First-principles data

1. BaAg3In in I4mm: r2SCAN meta-GGA unit cell dimension a 5.067 Å, lattice constant c 10.20 Å, ρ_calc 7.300 g/cm3, mean nearest-neighbour distance 2.932 Å, average distance from Ag to its 4 nearest neighbors 2.791 Å
2. Yb2CdS4 in I4_1/amd, neutral S-site vacancy, supercell size: 28 atoms: r2SCAN meta-GGA (remark: doubtful: the average over energy may be far from the value at the Fermi level itself, and can even change the other way) mean density of states in a window of roughly ±0.4 eV centred on EF 3.528 states/eV per atom
3. Y4SnBi2 in I-42d: HSE06 hybrid DFT mean density of states in a window of roughly ±0.4 eV centred on EF 0.806 states/eV per atom
4. Bi2S2Se in Immm: LAK me* 0.20 m0
5. alpha-Si3N4, Cd-for-Si substitution (site 2 of 2), 1/12 substitution: DFT (PBEsol) ΔE_sub 8.19 eV
6. Y2RhPd in P4/mmm, neutral Pd-site vacancy, 32-atom supercell, elemental reference states: PET-OMAD-S (machine-learned potential) energy of formation 1.82 eV
7. VW5N6 in P-6m2, neutral W-site vacancy (site 2 of 3), 48-atom supercell, elemental reference states: r²SCAN+SOC (remark: doubtful: it includes the strain energy of another functional's geometry) energy of formation -2.95 eV
8. CaRhCu4 in F-43m, neutral Cu-site vacancy, 24-atom supercell, elemental reference states: DFT (PBEsol) energy of formation 1.08 eV
9. Hf4FeSi in P4/mcc, (1 0 1) surface, 4.1 Å thick film: GAM vacuum work function 3.60 eV
10. SrMgLaIn in F-43m, (1 1 0) surface, 14.0 Å thick film: HSE03 vacuum work function 3.20 eV
11. NaAsS2 in C2/c, (1 0 0) surface, 13.2 Å thick film: HSE06 hybrid DFT calculated minimum direct energy gap 2.394 eV [lab value: bulk NaAsS2 (P21/c): band gap 2.23 eV]
12. Cs2La2SSe3 in P3m1, As-for-Se substitution (site 3 of 3), 1/12 substitution: DFT (PBEsol) calculated largest gap near EF 1.504 eV, calculated E_gap (HOMO-LUMO) 0.000 eV
13. Ge5Si in P-62m, (10-10) surface, 11.9-Å-thick slab passivated with hydrogen: SCAN ionisation energy 4.53 eV
14. YNbN2 in Pnma, (1 0 0) surface, 11.2 Å thick film: DFT (PBEsol) mean density of states in a window of roughly ±0.2 eV centred on EF 0.385 states/eV per atom
15. HfTi7Al2N6 in P3m1, C substituting for N (site 2 of 6), 4.17% C: r2SCAN meta-GGA unit cell dimension a 3.008 Å, lattice constant c 23.62 Å, average distance from the dopant site to its 6 nearest neighbors 2.098 Å, ΔV/V (per-atom volumes) 0.155 %
16. MgIn2 in C2/c, (0 0 1) surface, 20.6 Å thick film: r²SCAN+D3(BJ) (remark: doubtful: it includes the strain energy of another functional's geometry) surface energy 0.75 J m-2
17. SrSiV2O8 in P-3, (10-10) surface, 13.8 Å thick film: rVV10 ionisation energy 8.35 eV
18. InBN2 in I-42d, (110) surface, 6.3 Å film: HSE06 hybrid DFT ionisation energy 5.37 eV
19. TiV2Se6, neutral Ti antisite on the vanadium site in a sheet, 27-atom supercell, elemental reference states: SevenNet-0 (machine-learned potential) energy of formation -1.36 eV
20. Al4TiGeO10 in Amm2, Si substituting for Al (site 2 of 2), 25% Si: optB88-vdW+SOC (remark: doubtful) total spin magnetic moment of the cell 0.343 μB, largest local spin magnetic moment μ_spin 0.372 μB, max. abs. orbital moment on a single atom 0.004 μB
21. Mg4Zn4S5Se3 in P3m1, neutral Se-site vacancy (site 3 of 3), 48-atom supercell, elemental reference states: r2SCAN meta-GGA energy of formation 4.07 eV
22. HfTiSi2O8 in Immm, (0 1 0) surface, 9.4 Å thick film: DFT (PBEsol) surface energy 1.05 J m-2
23. ZrFe3B2 in P6/mmm: HSEsol mean density of states in a window of roughly ±0.4 eV centred on EF 0.417 states/eV per atom, spin polarization near EF 28.60 %, largest local spin magnetic moment μ_spin 2.604 μB
24. Sr7H12Br2 in P-6, neutral H-site vacancy (14-fold site), supercell size: 63 atoms: HSE06 hybrid DFT average nearest-neighbor outward relaxation at the defect site 0.015 Å, maximum displacement of a host atom from its unrelaxed position 0.061 Å